| Compound | Symmetry | Theory | Calculated band-gap energy [eV] | experiment |
|---|---|---|---|---|
| monoclinic ordered Bi2S1.5Te1.5 | C2/m, No. 12 | PBE0 | 0.95 | Bi2S1.5Te1.5 (alloy, R-3m): band gap 0.2 eV (ARPES at 10-80 K) |
| CsCl-type cesium bromide | - | GW (G₀W₀@LDA) | 6.70 | band gap 7.3 eV (CsCl type, mostly low-temperature values) |